* YFe2B2 [I4/mmm]: GGA-PBE computed Eg 0.0 eV
* h-BN-type MgO: HSE computed Eg 5.1 eV; vs measured: MgO (magnesia, Fm-3m): band gap = 7.8 eV
* NbSbO4 [Cc]: r2SCAN+U computed Eg 3.0 eV; vs measured: NbSbO4 (Pna21): band gap = 3.1 eV (powder)
* SrI2 [Pnma]: HSE computed Eg 4.7 eV
* Fe2Cr3O12 [Pbcn]: r2SCAN+U computed Eg 2.3 eV
* alpha-SnSe [Pnma]: DD-r2SCANH with spin-orbit coupling computed Eg 1.1 eV; vs measured: band gap = 0.9 eV (orthorhombic GeS type)
* zinc-blende AlP [F-43m]: DD-RSH-CAM computed Eg 2.5 eV; vs measured: band gap = 2.45 eV (300 K, indirect)
* LuAgF4 [P-6]: HSE computed Eg 4.5 eV
* ScW3B4 [Pmm2]: r²SCAN computed Eg 0.0 eV
* kesterite Cu2MnSnSe4: HSE computed Eg 0.9 eV; vs measured: band gap = 0.88 eV (kesterite, direct)
* Ce2O3 [P-3m1]: r2SCAN+U computed Eg 1.3 eV; vs measured: band gap = 2.4 eV (optical measurement)
* Cs2KYbF6 [Fm-3m]: HSE computed Eg 6.8 eV
* Lu2TiWO8 [P2]: r2SCANh computed Eg 4.2 eV
* Li5PCl2 [R-3m]: r²SCAN computed Eg 1.2 eV
* LiSrSF [P4/nmm]: HSE computed Eg 4.7 eV
* RbGeBr3 [Pna21]: r2SCAN+rVV10 computed Eg 2.1 eV; vs measured: RbGeBr3 (perovskite): band gap = 2.74 eV
* LaAuO2(SeO4) [C2/m]: HSE computed Eg 3.5 eV
* NaMgAs [P4/nmm]: r2SCANh computed Eg 2.1 eV
* Mn2Al3 [P4132]: r²SCAN computed Eg 0.0 eV; vs measured: Mn2Al3 (phase not stated): band gap = 0 eV (metallic, no gap)
* Nb [Im-3m]: GGA-PBE computed Eg 0.0 eV; vs measured: band gap = 0 eV (a metal, no gap)
* Cs2BiF5 [I4mm]: HSE computed Eg 6.3 eV
* TlLu(CO3)2 [P21/m]: PBE0 computed Eg 6.1 eV
* Rb2SiI6 [Fm-3m], start: r²SCAN: GW (G0W0 from r2SCAN) computed Eg 1.6 eV
* Ag5Zn2Fe3O10 [C2/m]: PBE+U computed Eg 0.0 eV